Calculated properties

We ran MACE-MPA-0 (machine-learned potential) on HfSn3S6Se2 in Cm (remark: without LO-TO splitting) and found that its ω_max(Γ) is 308 cm-1.
We ran MACE-MPA-0 (machine-learned potential) on dipalladium silicide in I4/mmm (remark: doubtful; without LO-TO splitting) and found that its ω_max(Γ) is 293 cm-1.
When L12 AuAg3 in Pm-3m is calculated with PW91 (remark: without LO-TO splitting), the ω_max(Γ) is 173 cm-1.
When zinc-blende GaSb in F-43m (+2.4% biaxial strain in the (110) plane) is calculated with r2SCAN (remark: without LO-TO splitting), the ω_max(Γ) is 216 cm-1. In experiments on unstrained GaSb (zinc blende, F-43m), the highest zone-centre phonon is 225.6 cm⁻¹ (Raman scattering).
We ran MACE-MPA-0 (machine-learned potential) on HfNb2CN2 in I4mm (remark: without LO-TO splitting) and found that its ω_max(Γ) is 573 cm-1.
When Cu2PbSnTe4 in I-4 is calculated with SevenNet-0 (machine-learned potential) (remark: without LO-TO splitting), the ω_max(Γ) is 171 cm-1.
When CdGaS2Cl in P2/m is calculated with LDA (remark: without LO-TO splitting), the ω_max(Γ) is 382 cm-1.
When Hf3VO8 in Amm2 is calculated with PET-OMat-S (machine-learned potential) (remark: without LO-TO splitting), the ω_max(Γ) is 706 cm-1.